Simulation summary

In experiments on RbAgF3 (I4/mcm), the volume is 16.94 Å³/atom (diffraction).
Task: estimate the GGA-PBEsol result for RbAgF3 (space group #140).
Answer: volume 16.4 Å³/atom

Task: estimate the PET-OMat-S (machine-learned potential) result for Fe4Ni (space group #87).
Answer: volume 11.6 Å³/atom

Task: estimate the PET-OMat-S (machine-learned potential) result for WCr2Si6 (space group C222).
Answer: volume 12.5 Å³/atom

Task: estimate the GGA-PBE result for Ag6LiInS4 (space group I222).
Answer: volume 24.6 Å³/atom

Q: What does r²SCAN give for AlIn (space group #123)?
A: The volume is 21.3 Å³/atom.

Task: estimate the GGA-PBE result for KCuNb2O6 (space group #155).
Answer: volume 12.2 Å³/atom

Experimentally, TiO2 (Pbca) has a volume of 10.72 Å³/atom (diffraction).
Task: estimate the rigid-ion Morse (force field) result for brookite (titanium(IV) oxide).
Answer: volume 10.8 Å³/atom

Task: estimate the GGA-PBE result for PdNiGeSi (space group #31).
Answer: volume 14.5 Å³/atom

Task: estimate the r²SCAN result for HfGeSn2O8 (space group #71).
Answer: volume 11.5 Å³/atom

Q: What does r²SCAN give for GeC2Si3N8 (space group #6)?
A: The volume is 9.3 Å³/atom.

Q: What does PBE+D3(BJ) give for rhombohedral cadmium metastannate?
A: The volume is 13.2 Å³/atom.

Task: estimate the PBE+D3(BJ) result for Y2GeI2 (space group #166).
Answer: volume 31.7 Å³/atom

Task: estimate the GFN1-xTB (tight binding) result for Si4Sn3Ge (space group #6).
Answer: volume 25.8 Å³/atom

Experiment gives CuGaSe2 (I-42d) a volume of 21.76 Å³/atom (293 K, diffraction).
Q: What does MACE-MPA-0 (machine-learned potential) give for chalcopyrite CGSe?
A: The volume is 22.7 Å³/atom.

Task: estimate the GGA-PBEsol result for WSnSe4 (space group Imma).
Answer: volume 25.4 Å³/atom

Q: What does GGA-PBEsol give for SnSi3Ge4 (space group #215)?
A: The volume is 22.9 Å³/atom.